Calculated properties

Task: estimate the HSE06+D3(BJ) result for C3HClTe3 [P21/c] (at 4 GPa).
Answer: conduction-band effective mass 0.66 m_e

Task: estimate the WC result for Cd5SnS3TeSe2 [Cm, no. 8] (remark: doubtful: it includes the strain energy of another functional's geometry).
Answer: ΔEf -0.50 eV atom⁻¹

Task: estimate the HSE06@PBE result for sodium antimony disulfide [C2/m, no. 12] ((001) in-plane biaxial strain of +3%, no out-of-plane cell relaxation).
Answer: calculated lowest direct band-gap energy E_dir 0.919 eV
In experiments on NaSbS2 (alloy, Fm-3m), the smallest direct gap is 2.0 eV (film, optical absorption).

Task: estimate the PET-OMAD-S (machine-learned potential) result for Nb4SnC3 [P63/mmc].
Answer: ΔEf -0.59 eV atom⁻¹

Q: What does CAM-B3LYP give for KGaGeO4 [C2] (remark: doubtful: it includes the strain energy of another functional's geometry)?
A: The energy relative to the I-4 ordering with 100% unlike pairs is 26.36 meV atom⁻¹.

Task: estimate the PBEsol result for ordered Hf0.5Ti0.5NiCuIn [I-4, no. 82].
Answer: DOS near EF (about ±0.4 eV) 0.575 states/eV per atom and energy relative to the P-4m2 ordering with 100% unlike pairs 126.4 meV atom⁻¹

Task: estimate the HSE06 result for Ga3Zn3Ag2 [R32, no. 155].
Answer: lowest optical-branch frequency at the BZ center (negative for an imaginary mode) 53.06 1/cm

Q: What does r2SCAN give for IrMn3N [Pm-3m, no. 221] (remark: not the ground state; doubtful)?
A: The ΔEf is 0.09 eV atom⁻¹.

Q: What does PET-OMat-S+D3(BJ) (machine-learned potential) give for Mg2MoO4 [C2/c]?
A: The atomic volume is 16.3 A^3/atom.

Q: What does HSE06 give for B5P2AsSb2 [R3m, no. 160] (R3m ordering, 12% unlike pairs)?
A: The ΔEf is 0.04 eV atom⁻¹.

Task: estimate the PBEsol result for HfNb2N [P4/nmm] (remark: doubtful: the average over energy may be far from the value at the Fermi level itself, and can even change the other way).
Answer: DOS near EF (about ±0.2 eV) 0.790 states/eV per atom

Task: estimate the SevenNet-0 (machine-learned potential) result for La4AgS7 [C2/m].
Answer: ΔEf -1.79 eV atom⁻¹